{"formula": "chalcopyrite CuGaSe2", "experiment": "volume = 21.76 Å³/atom (293 K, diffraction)", "xc": "HSE", "atomic volume [Å³/atom]": 22.2}
{"formula": "LaCo9Si4", "sg": "No. 140", "xc": "r²SCAN", "atomic volume [Å³/atom]": 12.4}